[vdW-DF-C09] kesterite Cu2CdGeS4 [I-4]: volume = 20 Å³ per atom [observed: Cu2CdGeS4 (Pmn21): volume 19.85 Å³/atom (diffraction)]
[SCAN] Na3BiSe4 [I-42m]: mean electron mass = 0.49 electron masses
[CHGNet 0.3.0+D3(BJ) (machine-learned potential)] LaIBr2 [Cmc2_1], +1% [100] uniaxial strain (remark: doubtful: it relaxed to a cell whose proportions differ from the given one's by over 8%): energy relative to the unstrained cell = 0.163 meV/atom, uniaxial stress, positive in tension = 0.175 GPa
[mTASK] Sr3SSe2 [P-3m1]: theoretical smallest direct gap = 4.795 eV
[GGA-PBEsol] Zr2NbCo2 [Immm]: density of states within about 0.2 eV of the Fermi level = 0.914 states/eV per atom
[GGA-PBEsol] ZnIn2SiO6 [R-3]: shear modulus (Hill average) = 73.12 GPa, Young's modulus (Hill average) = 190.9 GPa, elastic constant C11 = 317.6 GPa, elastic constant C12 = 155.3 GPa, elastic constant C13 = 74.03 GPa
[r²SCAN] Au2CdSiTe4 [I-4], on the lattice of Au2ZnSiTe4: mean distance to the nearest neighbour = 2.596 Å, mean distance from the Cd site to its 4 nearest neighbours = 2.769 Å
[HISS] Ba3SrSi2S8 [C2]: theoretical band gap = 4.6 eV
[BEEF-vdW] Ba2TiPdO6 [Fm-3m] (remark: without LO-TO splitting): top optical phonon = 667 cm⁻¹
[HISS] AgAuCuVTe4 [P222]: volume = 31 Å³ per atom
[HSE] PtTe5 [P2/m]: energy of formation = -0.2 eV per atom
[r²SCAN] Ba2AuAl7 [P-4m2]: theoretical band gap = 0.0 eV